[optB86b-vdW] chalcopyrite CuTlSe2: lattice constant a = 5.911 Å, lattice constant c = 11.909 Å; vs lab value: a = 5.844, c = 11.65 Å (chalcopyrite, L.T., 298 K)
[BLYP] inyoite (CaB3O3(OH)5·4H2O): volume = 9.1 Å³/atom
[optB86b-vdW] zincblende ZnS: longitudinal speed of sound = 5.36 km/s, transverse speed of sound = 2.83 km/s, Debye temperature = 345 K; vs lab value: longitudinal speed of sound 5.38 km/s (sphalerite, isotropic polycrystal average), transverse speed of sound 2.776 km/s (295 K, Voigt-Reuss-Hill average of measured elastic constants), Debye temperature 315 K (cubic, 300 K)
[PBEsol+U] ilmenite-type TiNiO3 (remark: on the crystal relaxed again in that, with a U of 6.2 eV on Ni): static permittivity = 20.1; vs lab value: static permittivity 17.8 (ceramic, microwave frequency (GHz))
[LAK] Ti2Sm2O5S2 (space group #139): lattice constant a = 3.840 Å, lattice constant c = 23.458 Å; vs lab value: a = 3.819, c = 22.964 Å (diffraction)
[r²SCAN0] InBa2SbSe5 (space group #36), geometry: r2SCAN-rVV10: calculated band gap = 2.29 eV; vs lab value: band gap 1.92 eV (powder)
[DFT-PBE] manganese bromide MnBr2 (space group #164): energy of formation = -0.79 eV/atom; vs lab value: formation enthalpy -384.9 kJ/mol (hexagonal, 298 K)
[DFT-PBEsol] Nd2Te3 (space group Pnma): volume = 31.3 Å³/atom; vs lab value: volume 31.72 Å³/atom (153 K, diffraction)